{"formula": "ordered BaS0.25Se0.75", "sg": "Cmmm, no. 65", "case": "-2.4% equibiaxial strain in (100)", "xc": "B1WC", "theoretical lowest direct bandgap [eV]": 2.803}
{"formula": "intermetallic Ca3Zn2Ga", "sg": "P4/mmm, no. 123", "case": "ε_biax = +1% in the (100) plane, all other strains zero", "xc": "HISS", "DOS within ~0.2 eV of EF [states/eV per atom]": 0.476}
{"formula": "YGaAl2N4", "sg": "Pmm2", "case": "+3.6% uniaxial strain along [010]", "xc": "optPBE-vdW", "lowest q = 0 optical phonon frequency ν_opt (minus sign if imaginary) [1/cm]": 133.6}
{"formula": "LaYSc2Ge2O10", "sg": "C2, no. 5", "xc": "r2SCAN+D3(BJ)-ATM", "remark": "doubtful: it includes the strain energy of another functional's geometry", "E_f [eV per atom]": -3.2}
{"formula": "ordered Ba0.5Sr0.5F2", "sg": "P4/mmm, no. 123", "case": "superlattice with a 1 + 1 repeat", "xc": "hybrid DFT (HSE06)", "theoretical band gap [eV]": 8.5}
{"formula": "hafnium nitride Hf3N4", "sg": "C2/m, no. 12", "case": "ε_biax = -2.25% in the (001) plane, all other strains zero", "xc": "hybrid DFT (HSE06)", "theoretical band gap [eV]": 1.7, "expt.": "unstrained Hf3N4 (I-43d): band gap = 2.05 eV (soft X-ray absorption and emission spectroscopy)"}
{"formula": "GeSiS2Se2", "sg": "C2, no. 5", "xc": "DFT (r2SCAN)", "polycrystalline shear wave velocity [km s⁻¹]": 2.186, "Debye temperature ΘD from the average sound velocity [K]": 245.4}
{"formula": "ordered In0.6Ga0.4N", "sg": "I-4m2, no. 119", "xc": "WC", "remark": "doubtful: it includes the strain energy of another functional's geometry", "E_f [eV per atom]": -0.3}
{"formula": "intermetallic Ti4Ga3", "sg": "P6/mmm, no. 191", "xc": "rMS-RPBEl", "E_f [eV per atom]": -0.5}
{"formula": "hcp Ti", "xc": "DFT (r2SCAN)", "DOS within ~0.2 eV of EF [states/eV per atom]": 0.934, "average Fermi velocity [10⁵ m/s]": 3.111, "direction-averaged Drude plasma frequency [eV]": 3.907, "in-plane Drude plasma frequency [eV]": 3.849, "intraband plasma energy for polarisation parallel to the c axis [eV]": 4.021, "ρ0λ averaged over transport directions [10⁻¹⁶ Ω m²]": 12.03, "expt.": "plasma energy = 2.52 eV (Drude fit by eye to infrared optical constants)"}
{"formula": "lithium lutetium ruthenium oxide LiLu2RuO6", "sg": "P21/c, no. 14", "case": "ε_[010] = -0.8%, uniaxial", "xc": "HISS", "atomic volume [Å³/atom]": 11}
{"formula": "intermetallic CaLa2Ir", "sg": "R-3m, no. 166", "xc": "hybrid DFT (HSE06)", "DOS within ~0.2 eV of EF [states/eV per atom]": 0.729, "average Fermi velocity [10⁵ m/s]": 3.841, "Voigt–Reuss–Hill shear modulus [GPa]": 11.34, "E_Hill [GPa]": 29.58, "second-order elastic constant C11 [GPa]": 57.21, "second-order elastic constant C12 [GPa]": 20.50}
{"formula": "Cs2Pd2CoS4", "sg": "Fmmm", "xc": "hybrid DFT (HSE06)", "theoretical band gap [eV]": 1.9}
{"formula": "tantalum zirconium tungsten carbide TaZr2W3C3", "sg": "P3m1, no. 156", "xc": "DFT-PBEsol", "E_f [eV per atom]": -0.4}
{"formula": "actinium rhodium hydride AcRhH6", "sg": "R-3m, no. 166", "xc": "revTPSS", "E_f [eV per atom]": -0.4}
{"formula": "CsCl-type LuPd", "xc": "PET-OMAD-S (machine-learned potential)", "longitudinal sound speed in the polycrystalline material [km s⁻¹]": 3.512, "polycrystalline shear wave velocity [km s⁻¹]": 1.702, "Debye temperature ΘD from the average sound velocity [K]": 211.3}